Simulation summary

monoclinic Al3B5As8 [Pm] (P = 6 GPa) was studied in PBE+D3(BJ), where its volume per atom equals 15.1 Å^3/atom.

Within CHGNet 0.3.0 (machine-learned potential), spinel Hf3N4 is found to have a volume per atom of 13.4 Å^3/atom. Experimentally, Hf3N4 (I-43d) has a volume of 10.75 Å³/atom (diffraction).

Within GGA-PBEsol, tetragonal Ag2CuGa [P4/mmm] (P = 16 GPa) is found to have a volume per atom of 13.5 Å^3/atom.

Within GGA-PBEsol, calcite-type AlBO3 ((0001)-plane biaxial strain: +1.5%) is found to have a volume per atom of 8.1 Å^3/atom. In experiments on unstrained AlBO3 (R-3c), the volume is 7.91 Å³/atom (diffraction).

monoclinic Hf3TiNb2N6 [C2/m] (uniaxial strain ∥ [001]: -3%) was studied in r²SCAN, where its volume per atom equals 10.8 Å^3/atom.

tetragonal MgZnSi2Sb4 [I-4] was studied in MACE-MPA-0 (machine-learned potential), where its volume per atom equals 29.7 Å^3/atom.

Within r²SCAN, hexagonal Ni2AsBr [P-6m2] (P = 10 GPa) (remark: doubtful: it relaxed to a cell whose proportions differ from the given one's by over 8%) is found to have a volume per atom of 14.9 Å^3/atom.

Within PBE+SOC, cubic Se [Pm-3m] ((001)-plane biaxial strain: +2.4%) is found to have a volume per atom of 24.5 Å^3/atom. In the lab, unstrained Se (P21/c) shows a volume of 29.25 Å³/atom (150 K, diffraction).

Within PET-OMat-S (machine-learned potential), Nb2RuCu [P4/mmm] is found to have a volume per atom of 15.7 Å^3/atom.

rhombohedral Ga4Al3As7 [R3m] (ordered, space group R3m, 43% unlike pairs) was studied in GFN1-xTB (tight binding), where its volume per atom equals 23.0 Å^3/atom.

Within PBE+D3(BJ), In2SeS [Cm] is found to have a volume per atom of 27.8 Å^3/atom.

monoclinic MgCdZn2O4 [Cm] was studied in PBE+D3(BJ), where its volume per atom equals 13.3 Å^3/atom.

rhombohedral NaSbO3 [R3c] was studied in GGA-PBE, where its volume per atom equals 12.0 Å^3/atom. As measured, NaSbO3 (R-3) has a volume of 12.92 Å³/atom (diffraction).

Within WC, orthorhombic tridymite (SiO2) [C2221] is found to have a volume per atom of 14.0 Å^3/atom. Experimentally, it has a volume of 15.08 Å³/atom (diffraction).

Within PET-OMat-S (machine-learned potential), FePt2Ni9 [P4/mmm] is found to have a volume per atom of 11.7 Å^3/atom.

monoclinic HfZr2CrN4 [C2/m] was studied in r²SCAN, where its volume per atom equals 11.2 Å^3/atom.